DFT results

compound & space group & system & theory & remark & mean atomic volume [Å³ per atom] & experiment \\
\hline
iron selenide (FeSe) & #129 & +1.5% [110] uniaxial strain & rev-vdW-DF2 & doubtful & 18.3 & unstrained FeSe (P4/nmm): volume = 19.66 Å³/atom (295 K, diffraction) \\
Hf2NbTiO8 & P-42m & - & DFT-PBE & - & 10.8 & - \\